1. 2H-PbI2 (space group P-3m1): HSE06 hybrid DFT calculated VBM–CBM gap 2.93 eV; vs experiment: band gap 2.55 eV (a direct gap, at about 4 K, from the exciton series)
2. BaZnCl4 (barium zinc chloride) (space group Pbcn, #60): r2SCAN meta-GGA magnetic moment per atom 0.00 Bohr magnetons per atom
3. Ni3InSnSe2 (nickel indium tin selenide) (space group R-3m, #166), wavelength: 633, thickness: 10: GGA-PBEsol red-green coordinate a* minus yellow-blue coordinate b* -4.5
4. HgCd4Ga2Se8 (space group I-4m2): HSE06 hybrid DFT calculated Eg (direct) 1.50 eV